First-principles data

formula, space group, theory, volume [Å³/atom], experimental value
SrCd2Sb2, P-3m1, DFT-PBEsol, 30, volume 30.04 Å³/atom (diffraction)
K4Nb2S11, Pca2_1, r2SCAN+D4, 26, "volume 25.87 Å³/atom (293 K, diffraction)"
Cu3SbSe4, I-42m, BEEF-vdW, 24, volume 22.59 Å³/atom (diffraction)
WTe2, Pmn21, BEEF-vdW, 28, -
B4O7Sr, Pmn2_1, rev-vdW-DF2, 8, volume 8.37 Å³/atom (diffraction)
CrB-type ScSi, Cmcm, RPBE, 19, -
Cr2N, P-31m, r2SCAN+rVV10, 10, volume 9.97 Å³/atom (diffraction)
β-Ga2O3, C2/m, PBE0, 11, "volume 10.44 Å³/atom (273 K, diffraction)"